Simulation summary

Compound & Space group & Case & Functional & Remark & Result & expt. \\
\hline
TaPt3 intermetallic & P6_3/mmc & (30-31) surface & r2SCAN & - & WF 5.22 eV & - \\
BaAu5 intermetallic & P6/mmm & (10-10) surface & r2SCAN & - & γ_surf 0.76 J m-2 & - \\
cesium telluride (CsTe4) & P2_1/c & - & r²SCAN+rVV10 & - & mass per unit volume 5.27 g cm⁻³; energy relative to competing phases 0 meV/atom; cohesive energy 2.64 eV/atom & - \\
AsCaFeO5 & P-1 & neutral Fe vacancy (V_Fe) & r²SCAN+U & - & net moment change per monovacancy (ΔM_vac) 4 Bohr magnetons & - \\
yttrium gallium telluride (Y3GaTe2) & I4/mmm & - & r2SCAN & - & bulk modulus B_0 60 GPa & - \\
hafnium zirconium nitride (Hf3ZrN) & Cm & - & the RPA on formation and cohesion (on r²SCAN's orbitals) & - & E_coh (RPA) 6.69 eV/atom & - \\
Ti4CO & R-3m & - & r2SCAN & - & largest site-resolved magnetic moment 0.38 Bohr magnetons; saturation magnetization 0.00 T; absolute value of the spin polarization at E_F 0.00 %; energetic preference for ferromagnetism over the lowest-lying alternative ordering -15 meV per magnetic atom & - \\
calcium zirconium nitride (CaZrN2) & R-3m & (10-14) surface, atoms: as cut & r2SCAN & - & ionisation energy I at the semilocal level 3.82 eV; semilocal electron affinity χ = E_vac − E_C 2.99 eV & - \\
pyrochlore Hf2Nd2O7 & - & - & r2SCAN & 4f levels left out & theoretical bandgap energy 4.47 eV & band gap = 5.0 eV (single crystal, ultraviolet absorption) \\
BSe & R-3m & - & an optimally tuned hybrid (PBE-based) & - & tuned percentage of short-range HF exchange 30.6 %; second central moment of the Wannier function used in the tuning procedure 2.21 Å² & - \\
barium copper tin oxide (Ba15Cu8SnO24) & C2 & - & r²SCAN+U & - & mass per unit volume 6.26 g cm⁻³; energy relative to competing phases 81 meV/atom & - \\
half-Heusler TiPtGe & F-43m & - & RPBE & +2.32 eV on another face & RPBE adsorption energy of C 1.75 eV & - \\
copper zinc germanide (Cu7Zn4Ge) & P-1 & interstitial H atom (H_i) & r2SCAN & - & binding energy of an extra hydrogen atom to the host lattice -0.70 eV; ΔV_rel(H_i) 4.3 Å³; Δμ_tot of the cell upon incorporation of a single H atom 0.00 Bohr magnetons & - \\
BN3Zr4 & Cmmm & (010) surface & r2SCAN & on the Zr2BN side of (010), next to B and Zr & dissociative adsorption barrier of gas-phase H2 (r2SCAN) 0.214 eV; r2SCAN E_act for H2_ads dissociation 0.38 eV; r2SCAN transition-state energy for H2 dissociation 0.21 eV; energy of dissociatively adsorbed H2 with adjacent fragments, using the r²SCAN functional -0.38 eV & - \\
NaAg5In & I-4m2 & - & r2SCAN & - & cell volume per atom 19.8 Å3/atom & - \\
SrPr4Sn15 intermetallic & P4/mmm & - & r2SCAN & - & mass per unit volume 7.35 g cm⁻³; energy relative to competing phases 46 meV/atom; D(E_F) 0.53 per eV per atom & - \\